Simulation summary

Ti3Mn3O (space group P31m), (1,1) superlattice by hybrid DFT (HSE06) (remark: doubtful) → calculated VBM–CBM gap 0.0 eV
Hf3Zr3CN (space group P312), (2,2) superlattice by MS-B86bl → density of states within about 0.4 eV of the Fermi energy 0.743 states/eV per atom
Bi4Se2S (space group R-3m) by rVV10 → enthalpy of formation -0.3 eV atom⁻¹
AlB2-type vanadium diboride by DFT (r2SCAN) → mean atomic volume 8 Å3/atom [observed: volume = 7.93 Å³/atom (295 K, diffraction)]
Hf2Zr2C (space group P4/mmm), 1 + 1 superlattice by PET-OMAD-S (machine-learned potential) → G_H 61.08 GPa, Young's modulus (Voigt–Reuss–Hill average) 158.1 GPa, ω_max(Γ) of the simulation cell 571.5 cm-1, isotropic Poisson ratio (VRH) 0.294, polycrystalline longitudinal sound velocity 4.632 km s⁻¹, transverse wave speed c_T in a polycrystalline solid 2.502 km s⁻¹
CrMoP2 (space group P-6m2), (2,2) superlattice by hybrid DFT (HSE06) → incompressibility 229 GPa
TiCo2Pt (space group P4/mmm) by PET-OMat-S (machine-learned potential) → elastic constant C44 159.9 GPa, isotropic Poisson ratio (VRH) 0.237, polycrystalline longitudinal sound velocity 5.438 km s⁻¹, transverse wave speed c_T in a polycrystalline solid 3.193 km s⁻¹, Θ_D (elastic) 450.8 K
BaCaZn2Bi2H2 (space group Pm), (2,2) superlattice by DFT (PBEsol) → enthalpy of formation -0.5 eV atom⁻¹
Ir3SiGe (space group P2/m), 1 + 1 superlattice by DFT (r2SCAN) → calculated VBM–CBM gap 0.0 eV
TaNi3Ga2 (space group P4/mmm) by DFT (PBEsol) → mean atomic volume 12 Å3/atom
Nb2CrIr (space group P4/mmm) by DFT (PBEsol) → density of states within about 0.4 eV of the Fermi energy 0.743 states/eV per atom
Zr4NiCo (space group I422) by EAM (force field) → mean atomic volume 18 Å3/atom